Computed values

[r²SCAN] barium molybdenum oxide (BaMo₂O₅) (C2/m, monoclinic): D_calc = 6.686 g/cc, mean nearest-neighbour distance = 2.053 Å, lattice constant a = 16.96 Å, b lattice parameter = 4.042 Å, lattice parameter c = 9.074 Å, lattice angle β of the conventional cell = 101.4 degrees
[WC] Sr2RuAlSe6 (Fm-3m): density of states within about 0.2 eV of the Fermi energy = 0.877 states/eV per atom, spin polarisation in the vicinity of the Fermi level = 6.59 %, highest spin moment of any atom = 0.952 μB
[SCAN] intermetallic TiPt₂Al (P4/mmm, tetragonal), (001)-plane biaxial strain: -3%, cell clamped out of plane: density of states within about 0.2 eV of the Fermi energy = 0.454 states/eV per atom, ⟨v_F⟩ = 4.719 10⁵ m/s, energy difference ΔE with respect to the unstrained lattice = 38.87 meV atom⁻¹, average in-plane normal stress (+ tensile, − compressive) = -16.64 GPa
[HISS] C15 ScCo₂ (remark: doubtful): C11 = -451.3 GPa, C12 = 343.2 GPa, C44 = 122.5 GPa
[rev-vdW-DF2] vanadium tin platinum sulfide (VSn₂PtS₈) (P2/m, monoclinic), ε_[100] = -2.4%, uniaxial: density of states within about 0.4 eV of the Fermi energy = 0.309 states/eV per atom, spin polarisation in the vicinity of the Fermi level = 56.53 %, highest spin moment of any atom = 1.084 μB, energy difference ΔE with respect to the unstrained lattice = 4.186 meV atom⁻¹, uniaxial stress (tension positive) = -2.720 GPa
[HSE06] potassium lithium antimonide (K₂LiSb) (Cmcm, orthorhombic): calculated min. direct gap = 1.549 eV
[SOGGA11] intermetallic Zr₂FeZn₃ (P6₃/mmc, hexagonal): enthalpy of formation = -0.20 eV/atom
[r2SCAN+rVV10] tin nickel fluoride (Sn₂NiF₆) (P3̄, trigonal), AFM stacking of FM (101̄1) layers: magnetization M = 0.00 Bohr magnetons per atom
[GGA-PBEsol] zirconium silicide (ZrSi₂) (Cmcm, orthorhombic), external pressure of 15 GPa: volume = 14.9 Å3/atom; vs measured: ZrSi2 (Cmcm) at ambient pressure: volume = 16.71 Å³/atom (diffraction)
[LDA] MgSiO₃ (P2₁/c, monoclinic): electron effective mass m* = 0.43 m0
[WC] Cu₂HgGeS₄ (P1, triclinic) (remark: doubtful: it includes the strain energy of another functional's geometry): E − E(I4̄2m ordering) = 75.82 meV atom⁻¹
[optB88-vdW] intermetallic La₃Pd₄Cd₄ (Immm, orthorhombic) (remark: doubtful: it includes the strain energy of another functional's geometry): enthalpy of formation = -0.68 eV/atom
[GGA-PBEsol] intermetallic TaNb₂Mn₃ (I4/mmm, tetragonal), I4/mmm ordering, 56% unlike pairs: enthalpy of formation = -0.20 eV/atom
[HSE06+D3] SiP2O6F2 (P-3), -0.75% biaxial strain in the (0001) plane: electron effective mass m* = 0.54 m0
[r²SCAN] Ti₃VC₂N₂ (R3̄m, rhombohedral): volume = 9.5 Å3/atom
[HSE06] Pb₄BeS₄Te (I4/m, tetragonal): calculated min. direct gap = 1.765 eV
[GGA-PBEsol] yttrium rhodium gallium germanide (YRh₂GaGe) (P4/nmm, tetragonal): enthalpy of formation = -0.88 eV/atom
[r2SCAN+D3(BJ)] SeOCl₂ (P2₁/m, monoclinic), external pressure of 2 GPa: strong optical absorption onset E_onset at 10 μm⁻¹ = 3.503 eV, optical reflectivity at a wavelength of 589 nm = 16.05 %, n at 589 nm = 2.337, imaginary part of the refractive index at 589 nm = 0.000, n at 193 nm = 1.190, imaginary part of the refractive index at 193 nm = 0.711
[HISS] intermetallic BaCa₂Sn (Cmcm, orthorhombic), +1.6% isotropic strain within the (001) plane: energy difference ΔE with respect to the unstrained lattice = 2.805 meV atom⁻¹, average in-plane normal stress (+ tensile, − compressive) = 0.656 GPa
[optB88-vdW] pyrochlore Bi2Sn2O7 (Fd-3m): volume = 14.0 Å3/atom
[r2SCAN+rVV10] lithium indium nickel fluoride (Li₂InNiF₈) (Cmmm, orthorhombic): magnetization M = 0.08 Bohr magnetons per atom
[LDA] C7H11NO4 (P21), at 2 GPa: calculated VBM–CBM gap = 4.33 eV
[HSE06] IrSbTe (P2₁3, cubic), +1% isotropic strain within the (111) plane: calculated VBM–CBM gap = 1.23 eV
[r²SCAN] CrMo₃C₂N₂ (P3m1, trigonal): volume = 9.7 Å3/atom